First-principles data

When Ce6Si4S17 (#2) is calculated with revPBE+D3, the Ce spin moment is 1.00 μB.

As measured, Ta2AlC (P63/mmc) has a bulk modulus of 251 GPa (by compression in a diamond-anvil cell). When Ta2AlC MAX phase (#194) is calculated with PET-OMAD, Reuss's bound at 300 K, on a structure that the potential relaxed and DFT didn't, the compression modulus is 180 GPa.

In the lab, Na2In2GeS6 (Cc) shows a band gap of 3.17 eV (powder, 298 K, UV-vis diffuse reflectance). When Na2In2GeS6 (#9) (geometry optimized at the r²SCAN+rVV10 level) is calculated with an optimally tuned hybrid with spin-orbit coupling, the computed E_gap is 4.22 eV.

When OsGe2 (C2/m) is calculated with r²SCANh, the ΔEf is -0.11 eV per atom.